Computed values

formula  symmetry  system  method  modulus of rigidity [GPa]  Young's modulus E [GPa]  experiment
TiAl2  I41/amd  -  r2SCAN meta-GGA  90  215  -
ScAu4  I4/m  -  DFT (PBE)  41  111  -
BaMgSn  P4/nmm  -  r2SCAN meta-GGA  22  55  -
C₃MgYb  C2/m  -  r2SCAN meta-GGA  30  80  -
Al₂BeO₄  Fd3̄m  -  r2SCAN meta-GGA  167  402  Al2BeO4 (Pnma): shear modulus = 160 GPa (single crystal, aggregate average of measured single-crystal elastic constants); Al2BeO4 (chrysoberyl, Pnma): Young's modulus = 470 GPa (single crystal, approximate value)
BaCdPb  P6̄m2  -  r2SCAN meta-GGA  19  48  -
B₄C₄GdSc  P4/m  -  r2SCAN meta-GGA  119  294  -
Cu₂Sn₂TiV  P6₃/mmc  -  r2SCAN meta-GGA  60  154  -
Li₄O₃Rb₂  C2/m  -  r2SCAN+rVV10  12  31.8  -
CdHg₂Po₄Zn  I4̄2m  -  r2SCAN+rVV10  12  33  -
HfLiSn  P6₃/mmc  -  r2SCAN meta-GGA  67  160  -
Au₂GdSi₂  I4/mmm  -  r2SCAN meta-GGA  53  138  -
Au₃Bi₂K₂Na  R3m  -  r2SCAN+rVV10  13  33  -
F₆Li₂Sn  P3̄1m  -  r2SCAN+rVV10  45  112  -
GeSnTe₂Zr₂  I4/mmm  -  r2SCAN meta-GGA  58  143  -
O₄PbRbV  P1̄  without spin polarization  r2SCAN meta-GGA  7  18  -
IrLi₂Sb  F4̄3m  -  r2SCAN meta-GGA  37  100  -
ZrTi2O  Cmmm  -  r2SCAN meta-GGA  97  241  -
3C-CGe  -  -  r2SCAN meta-GGA  162  378  -
AsIrLu  P6̄2m  -  r2SCAN meta-GGA  68  180  -
AsSiV  P4/nmm  -  r2SCAN meta-GGA  123  293  -
EuNi₅P₃  Cmcm  -  DFT (PBE)  69.4  180  -
CsCl-type YZn  -  -  r2SCAN meta-GGA  38  95  -
F₅LiTi  P4/n  -  r2SCAN+rVV10  18.8  46.8  -
AuKS₂  Pbam  -  r2SCAN meta-GGA  12  32  -
Ga₇Li₂  R3m  -  r2SCAN meta-GGA  44  105  -
Gd₂CH₂  P3̄m1  -  r2SCAN meta-GGA  62  151  -
Be₅CuLi  P6̄m2  -  r2SCAN meta-GGA  112.4  249  -
GaAsO3  Pnma  -  r2SCAN+rVV10  86  215  -
CuLaZn  P6₃/mmc  without spin polarization  r2SCAN meta-GGA  15  41  -
BNaO₂  Pna2₁  -  r2SCAN meta-GGA  97  243  -
Al₄ScZr  P6₃mc  -  r2SCAN meta-GGA  87  205  -